Calculations on Nb1 Ru7 (P-6m2) with DFT-PBEsol yield a volume per atom of 14 Å³ per atom.

Experimentally, unstrained BiFeO3 (R3c) has a highest zone-centre phonon of 598.84 cm⁻¹ (E mode, highest Raman-active mode). Calculations on rhombohedral BFO (R3c) (under biaxial strain of -3% in the (0001) plane, other dimensions fixed) with PBEsol0 (remark: without LO-TO splitting) yield an ω_max(Γ) of 749 cm^-1.

With DFT-PBEsol, we obtain for Br1 F2 Rb1 (R-3m) an ε(0) of 5.

With QSGW, we obtain for Sc1 Sr1 Te4 Y1 (P2/m) (+0.8% (001) biaxial strain) a calculated band gap E_g of 1.7 eV.

With DFT-r2SCAN, we obtain for Ti2WIn (P4/mmm) (+3% uniaxial strain along [110], other dimensions held) a lowest q = 0 optical phonon frequency ν_opt (minus sign if imaginary) of 110.7 cm^-1.

With HSE06+D3(BJ), we obtain for Au1 I1 S1 (P-1) a volume per atom of 27 Å³ per atom.

With DFT-HSE06, we obtain for Ti4N (Pm-3m) (remark: doubtful: it includes the strain energy of another functional's geometry) a heat of formation of -0.8 eV/atom.

In experiments on unstrained SnO2 (rutile, P42/mnm), the highest zone-centre phonon is 779.5 cm⁻¹ (powder, 80 K, Raman spectroscopy). With DFT-r2SCAN, we obtain for rutile stannic oxide (P42/mnm) (-1.2% (100) biaxial strain) (remark: without LO-TO splitting) an ω_max(Γ) of 772 cm^-1.